DFT results

We ran DFT-HSE06 on Be8CoIrAl2 (#115) (under an applied pressure of 1.5 GPa) and found that its V/N is 8.9 Å3/atom.
We ran PET-OMat-S (machine-learned potential) on MnFe2SiGe (#25) and found that its V/N is 12.8 Å3/atom.
We ran r2SCAN+D3(BJ) on montroydite (HgO) (Pnma) (+0.75% uniaxial strain along [100]) and found that its V/N is 16.2 Å3/atom. Experimentally, unstrained HgO (Pnma) has a volume of 16.07 Å³/atom (diffraction).
We ran HSE06+D3 on C5H7I2N5 (Pnma) and found that its V/N is 13.6 Å3/atom.
We ran DFT-PBEsol on BaCu (#62) and found that its V/N is 30.5 Å3/atom.
When rock-salt HfN (#225) (ε_[111] = +1.2%, uniaxial) is calculated with MACE-MPA-0 (machine-learned potential), the V/N is 11.7 Å3/atom. Measurements on unstrained HfN (Fm-3m) find a volume of 11.53 Å³/atom (diffraction).
We ran DFT-PBEsol on SrCaCo8Sn4 (I422) and found that its V/N is 16.6 Å3/atom.
When Ag2GeTe3 (#36) is calculated with DFT-PBEsol, the V/N is 30.3 Å3/atom.
When K2ZrTaN6 (Fm-3m) is calculated with MACE-MPA-0 (machine-learned potential), the V/N is 15.9 Å3/atom.
When In3PAs2 (#71) is calculated with r2SCAN+D4, the V/N is 21.9 Å3/atom.
When Ba2CaSe2F2 (#115) is calculated with MS0, the V/N is 27.2 Å3/atom.
We ran WC on AuSn (#221) and found that its V/N is 21.3 Å3/atom. Experiment gives AuSn (P63/mmc) a volume of 22.35 Å³/atom (diffraction).
We ran DFT-r2SCAN on Mo4CrSi3 (#140) (+1% biaxial strain parallel to (100)) and found that its V/N is 13.9 Å3/atom.
When C14H4S12 (#2) is calculated with HSE06+D3, the V/N is 16.1 Å3/atom. In experiments on it, the volume is 15.67 Å³/atom (292 K, diffraction).
When Li5NBr2 (#71) (+3% biaxial strain parallel to (001)) is calculated with DFT-HSE06, the V/N is 17.9 Å3/atom.
We ran r2SCAN+D4 on C9H5N (#2) (under an applied pressure of 3 GPa) and found that its V/N is 9.2 Å3/atom. Experimentally, C9H5N (P-1) at ambient pressure has a volume of 11.57 Å³/atom (173 K, diffraction).